B3LYP gives SmPd2Al3 (space group No. 191) a length of lattice vector a of 5.487 Å and a c lattice constant of 4.227 Å. As measured, it has a = 5.413, c = 4.2 Å (diffraction).

rVV10 predicts that LaNi12B6 (space group Cmc21) has a length of lattice vector a of 9.661 Å, a lattice constant b of 7.451 Å and a c lattice constant of 11.152 Å. Measurements on it find a = 9.598, b = 7.414, c = 11.075 Å (diffraction, on the paper's own axes).

DFT (LDA) gives CsCl-type TmCd (space group Pm-3m) a length of lattice vector a of 3.580 Å. When TmCd (Pm-3m) is measured, a = 3.645 Å (diffraction).

r²SCAN+D4 predicts that magnesite (magnesium carbonate) (space group No. 167) has a length of lattice vector a of 4.629 Å and a c lattice constant of 14.881 Å. Experiment gives MgCO3 (R-3c) a = 4.633, c = 15.016 Å (magnesite).

DFT-PBE predicts that barium magnesium tantalate (space group No. 164) has a length of lattice vector a of 5.825 Å and a c lattice constant of 7.157 Å. As measured, it has a = 5.774, c = 7.094 Å (1:2 ordered hexagonal perovskite).

SCAN predicts that BaV6O11 (space group No. 194) has a length of lattice vector a of 5.795 Å and a c lattice constant of 13.227 Å.

PBE+D3 gives CuAl2O4 (space group Fd-3m) a length of lattice vector a of 8.107 Å. In the lab, it shows a = 8.09 Å (H1_1 (spinel type), diffraction).

RPBE predicts that monoclinic sodium hexafluoroaluminate has a length of lattice vector a of 5.600 Å, a lattice constant b of 5.797 Å, a c lattice constant of 9.841 Å and a unit-cell angle β of 124.64 deg. In experiments on it, a = 5.414 Å (monoclinic alpha phase, 295 K, P21/n setting, diffraction, on the paper's own axes).

DFT (LDA) predicts that MgTe2O5 (space group Pbcn) has a length of lattice vector a of 7.198 Å, a lattice constant b of 10.485 Å and a c lattice constant of 5.861 Å. Experimentally, it has a = 7.239, b = 10.658, c = 5.988 Å (295 K, diffraction, on the paper's own axes).

B3LYP predicts that BaHo2ZnO5 (space group Pnma) has a length of lattice vector a of 12.394 Å, a lattice constant b of 5.736 Å and a c lattice constant of 7.135 Å. When BaHo2ZnO5 (Pnma) is measured, a = 7.071, b = 12.342, c = 5.712 Å (orthorhombic green phase (BaY2CuO5 type), (Pbnm setting, x-ray powder Rietveld refinement, on the paper's own axes).

PBE0 gives potassium peroxide (space group No. 64) a length of lattice vector a of 6.718 Å, a lattice constant b of 6.981 Å and a c lattice constant of 6.486 Å. In the lab, K2O2 (Cmce) shows a = 6.736, b = 7.001, c = 6.479 Å (diffraction, on the paper's own axes).

rev-vdW-DF2 gives indium(I) iodide (space group No. 63) a length of lattice vector a of 4.790 Å, a lattice constant b of 12.781 Å and a c lattice constant of 4.833 Å. As measured, it has a = 4.763, b = 12.781, c = 4.909 Å (diffraction, on the paper's own axes).

BEEF-vdW gives trigonal strontium digermanide a length of lattice vector a of 4.197 Å and a c lattice constant of 5.219 Å. Experimentally, it has a = 4.104, c = 5.165 Å (experimental value quoted from Evers et al.).

r²SCAN-L gives zincblende gallium nitride (space group No. 216) a length of lattice vector a of 4.521 Å. In experiments on it, a = 4.504 Å (zincblende).

BEEF-vdW gives CsErZnTe3 (space group No. 63) a length of lattice vector a of 4.448 Å, a lattice constant b of 17.388 Å and a c lattice constant of 11.742 Å. As measured, it has a = 4.36, b = 16.706, c = 11.534 Å (153 K, diffraction, on the paper's own axes).

revPBE+D3 predicts that D8₈ Mn5Si3 has a length of lattice vector a of 6.679 Å and a c lattice constant of 4.558 Å. As measured, it has a = 6.912, c = 4.812 Å.